Simulation summary

Crystal; Symmetry; System; Theory; Remark; Result; experimental value
Li2TiF6; P-31m; -; MS0; -; average volume per atom 10.0 A^3/atom; Li2TiF6 (P42/mnm): volume 10.64 Å³/atom (diffraction)
Na6Np2O7N; Cmmm; close pair; MACE-MPA-0+D3(BJ) (machine-learned potential); -; defect–defect interaction energy (negative if attractive) -0.007 eV; -
AgSb4Sn5 (100) surface; I4/mmm; 6.0 Å film; r2SCAN; -; surface energy γ 0.22 J/m2; -
Ca5O6Zn; C2/m; -; HSE06; -; computed direct gap Eg,dir 5.132 eV; -
MgZn3SeTe3; Cm; neutral Te vacancy (next to 4 Zn), 32-atom cell, from the pure elements; AM05; doubtful: it includes the strain energy of another functional's geometry; E_form 2.84 eV; -
O4WZn2 (001) surface; C2/c; 6.5 Å film; HISS; doubtful: the cells may differ in a second way, such as a distortion that only some of them made, so their differences needn't come from the stated change; computed direct gap Eg,dir 2.765 eV; -
CoFe7; R-3m; neutral Fe-site vacancy (site 4 of 4), 32-atom cell; PBEsol; -; "density of states N(E) averaged over approximately EF ± 0.4 eV 0.943 states/eV per atom; electron spin polarization in an energy window around EF 13.69 %; M_tot per cell 68.68 Bohr magnetons; largest local spin magnetic moment μ_spin 2.546 Bohr magnetons"; -
GeSbTe; Pnna; 2D form, 1 layer; rev-vdW-DF2; -; me* 0.65 m_0; -
InGaAl2S6; R3; -; PBEsol; -; "hole eff. mass (directional harmonic avg.) 0.630 m_0; Hill-averaged shear modulus GH 42.67 GPa; Hill-averaged Young's modulus 111.3 GPa; largest normal-mode wavenumber at the simulation cell's Brillouin-zone center 380.9 1/cm; mixing energy relative to InAlS3 and GaAlS3 in the R3c structure 3.729 meV per atom; Poisson's ratio (Voigt–Reuss–Hill average) 0.305"; -
eulytite-type Bi4Ge3O12; -; substitutional Ta impurity at the Bi site, 1 in 8; r2SCAN; -; "doped-site bond distance d_avg, averaged over the 3 nearest neighbours 1.953 Å; relative variation of the volume per atom 1.874 %"; -
Ag3In; I4/mmm; Ga substituting for In, 12.5% Ga; HSE06; doubtful: the k-mesh, or the interpolation on it, may be too coarse; density of states N(E) averaged over approximately EF ± 0.4 eV 0.256 states/eV per atom; -
Fe4HfMo; F-43m; substitutional Sc impurity at the Hf site, 1 in 4; TM; doubtful: it includes the strain energy of another functional's geometry; ΔE_sub 0.41 eV; -
SnVW (101) surface; I4/mmm; 12.5 Å film; AM05; -; density of states N(E) averaged over approximately EF ± 0.2 eV 0.966 states/eV per atom; -
In2AlSb3; Cm; (010) surface, 11.5 Å film; v2-sregTM; -; density of states N(E) averaged over approximately EF ± 0.2 eV 0.426 states/eV per atom; -
ordered Sc0.5In0.25Al0.25N (110) surface; P4/mmm; 4.4 Å film; HSE06; -; ionisation energy 4.39 eV; -
AgAlO2; -; (100)-oriented slab, about 11 Å thick, with Au for the outermost Ag; HSE12+SOC; -; E_vac − E_CBM 3.68 eV; -
O12Sc7Sn; P1; middle pair; r2SCAN; doubtful: the reference from which the result counts may be unsound; defect–defect interaction energy (negative if attractive) -1.030 eV; -
Mg4La2PtAg; Amm2; (010) surface, 6.6 Å film; HISS; -; work function φ 3.18 eV; -
Po3Ra; P4/mbm; substitutional As impurity at the Po site (6-fold site), 1 in 24; r2SCAN; -; ΔE_sub 1.07 eV; -
NbSi6Ti5; Immm; neutral Ti-site vacancy (site 2 of 3), 24-atom cell; PBEsol; doubtful: the average over energy may be far from the value at the Fermi level itself, and can even change the other way; density of states N(E) averaged over approximately EF ± 0.4 eV 0.610 states/eV per atom; -
kesterite-type Cu2Se4SnZn; -; substitutional Rh impurity at the Cu site (site 2 of 2), 1 in 10; HSE06; doubtful: this method may have relaxed the cell to another structure than the given one; "computed widest band gap in the vicinity of the Fermi level 0.623 eV; computed highest occupied to lowest unoccupied eigenvalue gap 0.623 eV"; undoped Cu2Se4SnZn (I-4): band gap 1.0 eV (direct)
C6NbZr5 (010) surface; C2/m; 14.7 Å film; HSE06; doubtful: it includes the strain energy of another functional's geometry; surface energy γ 3.44 J/m2; -
Fe6Ge6Mn; P6/mmm; -; r2SCAN; -; magnetization M 1.31 μ_B/atom; -
RuNbO4; I41md; (110) surface, 7.2 Å film; HISS; doubtful; computed electronic band gap 2.13 eV; -
MgO3V; Cmcm; substitutional Au impurity at the Mg site, 1 in 6; r2SCAN+rVV10; -; "M_tot per cell 5 Bohr magnetons; largest local spin magnetic moment μ_spin 0.788 Bohr magnetons"; -
Al2Ni (100) surface; I4/mmm; 4.0 Å film; r2SCAN; -; "avg. NN distance rNN 2.347 Å; z_max − z_min of the slab's atomic positions 2.727 Å; shortest nearest-neighbor distance 2.273 Å"; -
HfN6Nb2Ta3; P3m1; neutral Nb-site vacancy (site 2 of 2), 48-atom cell, from the pure elements; r2SCAN; -; E_form 2.41 eV; -
rutile IrO2; -; substitutional Zr impurity at the Ir site, 1 in 8; r2SCAN; -; density of states N(E) averaged over approximately EF ± 0.4 eV 0.444 states/eV per atom; -
CdLi2SSe2SiTe; Cm; -; PBEsol; -; mixing energy relative to Li2CdSiSe3Te and Li2CdSiS3Te in the Cm structure -3.638 meV per atom; -
As3GaLa2Pd4; C222; -; r2SCAN+D3(BJ)-ATM; -; density of states N(E) averaged over approximately EF ± 0.4 eV 0.436 states/eV per atom; -
Sb2Se4SnTe; P1; -; SCAN0; -; computed electronic band gap 2.67 eV; -
Al2ScSi2 (11-20) surface; P-3m1; 10.3 Å film; HSE06; -; work function φ 4.18 eV; -